r2SCAN+rVV10 run on PdCuS₂ [Pmna, no. 53] finished: density = 5.37 g/cm³, energy above competing phases = 48 meV/atom, cohesive energy = 4.00 eV/atom, states at Fermi level = 0.28 per eV per atom
r2SCANh run on pyrochlore V₂Lu₂O₇ finished: formation energy = -3.28 eV per atom
DFT-r2SCAN run on GaCu₈ [I4/mmm, no. 139] finished: density = 9.08 g/cm³, energy above competing phases = 5 meV/atom, cohesive energy = 3.82 eV/atom, states at Fermi level = 0.30 per eV per atom
DFT-r2SCAN run on InTi₂N MAX phase finished: formation energy = -1.21 eV per atom
DFT-r2SCAN run on HfZr5Si4 [P4/m], (210) surface finished: surface energy = 2.28 J/m²
the study of adsorption in HSE06 (starting from r2SCAN's structures) run on Ti2PdCu2 [P4/nmm], (110) surface finished: adsorption energy of H by HSE06 = -0.97 eV, adsorption energy of CO by HSE06 = -3.191 eV, adsorption energy of H less that of CO by HSE06 = 2.22 eV
DFT-r2SCAN run on MgPt5P [P4/mmm] finished: magnetic moment = 0.00 μB per atom
DFT-r2SCAN run on Cd₂SiS₄(301) slab [I4̄2m, no. 121] finished: surface energy = 0.38 J/m²
DFT-r2SCAN run on Hf₄Ca₄O₁₁(100) slab [Pm, no. 6] finished: surface energy = 1.37 J/m²
GW (G0W0@r2SCAN) run on ScBiS₃ [R3c, no. 161], start: r²SCAN finished: computed band gap = 2.65 eV
DFT-r2SCAN run on zircon (ZrSiO₄) finished: hole self-trapping energy = 0.32 eV, hole hopping barrier = 0.12 eV
DFT-r2SCAN run on Zn₅Ca₂Si [Cmcm, no. 63] finished: shear modulus = 30 GPa, Young's modulus = 78 GPa
an optimally tuned hybrid (PBE-based, with a spin-orbit correction) run on ordered inverse spinel dizinc titanate finished: computed excess of the least direct gap over the band gap, by the optimally tuned hybrid = 0.00 eV
DFT-r2SCAN run on Fe₂Pb₃Te₂O₁₂(010) slab [Cc, no. 9] finished: ionization energy = 5.91 eV
DFT-r2SCAN run on V₂TaC₂ [R3̄m, no. 166], nitrogen in an interstitial position finished: binding energy of one added N atom = 1.13 eV, volume that one added N atom takes up = 3.0 Å³, change of the cell's net moment with one N atom added = 0.00 μB
DFT-r2SCAN run on MgTh₂Ge₂(110) slab [P4/mbm, no. 127] finished: work function = 3.44 eV
a hybrid's calculation of manganese's light (HSE06 ΔSCF on r2SCAN+U's structure, scaled to measurement) run on orthorhombic ZnSiN2 [Pna21] finished: energy of Mn²⁺'s emission = 2.053 eV
G0W0@r2SCAN (with r2SCAN's spin-orbit coupling added) run on AuRbS₃ [C2/c, no. 15] finished: computed least direct gap by G0W0 with spin-orbit coupling = 3.50 eV, computed excess of the least direct gap over the band gap by G0W0 with spin-orbit coupling = 0.20 eV
r2SCAN, against HSE06's band edges run on Ga₆Sr₅O₁₄ [P2₁/c, no. 14], nickel in an interstitial position finished: defect's donor level, below the conduction-band bottom = 1.48 eV, defect's deepest level, from the nearer band edge = 2.06 eV
DFT-r2SCAN run on Ca4Ti4O11 [Pm] finished: formation energy = -3.30 eV per atom
DFT-r2SCAN run on Mo₄UNa₆O₁₈ [P1̄, no. 2] finished: magnetic moment = 0.00 μB per atom
G0W0 with spin-orbit coupling run on HfCa₄N₄ [P1̄, no. 2] finished: computed band gap = 2.31 eV
DFT-HSE06 run on CaGe(BO3)2 [R-3] finished: volume = 10.0 Å³ per atom
r2SCAN, against HSE06's band edges run on orthorhombic CaTiO3 [Pnma], interstitial Si finished: defect's deepest level, from the nearer band edge = 0.15 eV
r2SCAN+rVV10 run on Al₂MgSe₄ [R3̄m, no. 166] finished: formation energy = -1.13 eV per atom
DFT-PBEsol run on hexagonal zirconium(II) oxide finished: bulk modulus = 215 GPa
DFT-r2SCAN run on Al₂K₂Sb₂O₇ [P3̄m1, no. 164] finished: computed band gap = 3.85 eV
DFT-r2SCAN run on Pt₂Ni₃ [P1̄, no. 2] finished: density = 14.77 g/cm³, energy above competing phases = 39 meV/atom, cohesive energy = 5.14 eV/atom, states at Fermi level = 0.91 per eV per atom
G0W0@r2SCAN run on Sr3Si2As4 [C2/c], start: r²SCAN finished: least direct gap by G0W0 from r2SCAN = 1.92 eV, excess of the least direct gap over the band gap by G0W0 from r2SCAN = 0.00 eV
DFT-r2SCAN run on Ag₂GeTe₂S(110) slab [Cmc2₁, no. 36] finished: surface energy = 0.20 J/m²
DFT-r2SCAN run on CaTa4O11 [P6322], (11-20) surface finished: ionization energy = 7.40 eV
DFT-HSE06 run on Nd2Hf2O7 [Fd-3m] (remark: 4f levels left out) finished: computed band gap = 5.51 eV; vs observed: band gap = 5.0 eV (single crystal, ultraviolet absorption)